Relaxed structures from a DFT study of O on Te's site in ZnTe (F-43m)

They can include metastable forms and reference structures, such as a clean host or a free molecule. Learned potentials proposed many of the starting structures, and made any amorphous part.

A periodic cell (OTe26Zn27, charge -2), relaxed in r2SCAN+rVV10 with forces of up to 0.19 eV/Å left:
54
Lattice="9.1221 0 -9.1221 0 9.1221 -9.1221 9.1221 9.1221 0" pbc="T T T"
Zn 15.208 15.218 -18.197
Zn 9.449 9.413 -17.914
Zn 11.814 11.754 -17.908
Te 13.596 13.607 -16.799
O 10.63 10.559 -16.736
Te 16.781 16.793 -16.746
Zn 11.818 9.417 -15.554
Zn 9.456 11.755 -15.557
Zn 9.11 6.132 -15.181
Zn 6.12 9.13 -15.175
Zn 15.141 12.197 -15.206
Zn 12.167 15.144 -15.203
Te 13.612 10.608 -13.759
Te 10.572 13.609 -13.773
Te 10.668 7.681 -13.741
Te 7.669 10.693 -13.746
Te 16.727 13.669 -13.684
Te 13.673 16.713 -13.694
Zn 6.083 6.086 -12.164
Zn 12.109 6.097 -12.167
Zn 9.101 9.131 -12.196
Zn 15.204 9.185 -12.164
Zn 6.081 12.122 -12.165
Zn 12.164 12.198 -12.229
Zn 9.173 15.219 -12.161
Zn 9.13 3.079 -12.095
Zn 3.072 9.129 -12.122
Te 10.645 10.653 -10.658
Te 10.714 4.494 -10.551
Te 7.611 7.593 -10.635
Te 13.686 7.609 -10.648
Te 16.792 10.611 -10.574
Te 4.502 10.693 -10.575
Te 7.599 13.696 -10.65
Te 13.685 13.67 -10.642
Te 10.622 16.793 -10.585
Zn 6.149 3.079 -9.115
Zn 9.122 6.031 -9.123
Zn 3.066 6.133 -9.136
Zn 6.053 9.131 -9.145
Zn 12.169 9.141 -9.119
Zn 9.124 12.185 -9.124
Te 10.645 7.595 -7.601
Te 4.506 7.682 -7.577
Te 7.592 10.652 -7.602
Te 13.702 10.654 -7.597
Te 10.648 13.708 -7.599
Te 7.694 4.492 -7.531
Zn 3.049 3.062 -6.073
Zn 6.079 6.097 -6.135
Zn 9.13 9.142 -6.076
Te 4.568 4.58 -4.555
Te 7.599 7.61 -4.561
Te 10.649 10.654 -4.54
